Simulation summary

Compound & Symmetry & Case & Method & Remark & Result & lab value \\
\hline
Ga3AlP4 & P3m1 & -1% uniaxial strain along [0001] & PBEsol & without LO-TO splitting & maximum zone-center phonon frequency (no LO-TO splitting) 449 cm⁻¹ & - \\
AgHF2 & R-3m & - & PBEsol & - & volume per atom 13.8 Å^3/atom & - \\
GeCSi6 & No. 8 & (100) plane strained biaxially by -3.6% & PBEsol & - & mean density of states in a window of roughly ±0.2 eV centred on E_F 0.169 states/eV per atom; total energy per atom referenced to zero strain 31.42 meV/atom; average in-plane normal stress (+ tensile, − compressive) -7.681 GPa & - \\
titanium iridium oxide (TiIr3O8) & No. 12 & at p = 10 GPa & PBEsol & - & distance from Ir to its farthest first-shell neighbor 1.991 Å; ΔV/V_0 -3.348 % & - \\
lanthanum nickel aluminum oxide (La2NiAlO6) & No. 148 & - & rSCAN & doubtful: it includes the strain energy of another functional's geometry & ΔH_f -3.06 eV atom⁻¹ & - \\
2H-WSe2 & P63/mmc & +2% uniaxial strain along [1-100] & PBE+D3(BJ) & - & m_h* (harmonic average over directions) 0.783 m_e; total energy per atom referenced to zero strain 4.490 meV/atom; uniaxial stress σ (positive in tension) 3.623 GPa & WSe2 (1H monolayer, P63/mmc): hole mass 0.42 m_e (monolayer, doped, scanning SET compressibility) \\
Tl2MnC2O6 & R-3 & - & PBE+U & - & cell parameter a 5.111 Å; lattice parameter c 25.30 Å & - \\
thallium tin fluoride (TlSnF3) & No. 221 & - & PBEsol & doubtful; without LO-TO splitting & maximum zone-center phonon frequency (no LO-TO splitting) 116 cm⁻¹ & - \\
Mo-Fe compound MoFe & No. 67 & uniaxially strained by -1% along [100] & PBEsol & - & mean density of states in a window of roughly ±0.2 eV centred on E_F 0.761 states/eV per atom; spin polarization near the Fermi level 3.96 %; maximum local spin moment 2.220 μB; total energy per atom referenced to zero strain 1.030 meV/atom; uniaxial stress σ (positive in tension) -2.326 GPa & - \\
MoWS4 & P-6m2 & +2% biaxial strain in the (0001) plane & r2SCAN & - & computed bandgap energy 0.61 eV & unstrained MoWS4 (alloy, P63/mmc): band gap 1.4 eV (photoluminescence at ambient conditions) \\
PbSnSSe & No. 25 & (001) plane strained biaxially by -1.5% & optB86b-vdW & - & total energy per atom referenced to zero strain 3.899 meV/atom; average in-plane normal stress (+ tensile, − compressive) -1.500 GPa & - \\
Mg4SSeTe2 & No. 6 & at p = 0.5 GPa & GLLB-SC & - & computed bandgap energy 3.55 eV & - \\
Ti-Nb-Co-Cu compound Ti2NbCo8Cu & No. 25 & (001) plane strained biaxially by -1% & r2SCAN & - & mean density of states in a window of roughly ±0.4 eV centred on E_F 1.262 states/eV per atom; total energy per atom referenced to zero strain 2.843 meV/atom; average in-plane normal stress (+ tensile, − compressive) -3.849 GPa & - \\
ordered ReSe0.5Te1.5 & No. 156 & - & LDA (VWN) & - & computed bandgap energy 0.00 eV & - \\
gallium monotelluride (GaTe) & - & 2D form & HSE06@PBE & - & electron affinity 3.52 eV & - \\
Re3Mn3Pt2 & Amm2 & - & LDA & doubtful & mean density of states in a window of roughly ±0.2 eV centred on E_F 0.469 states/eV per atom & - \\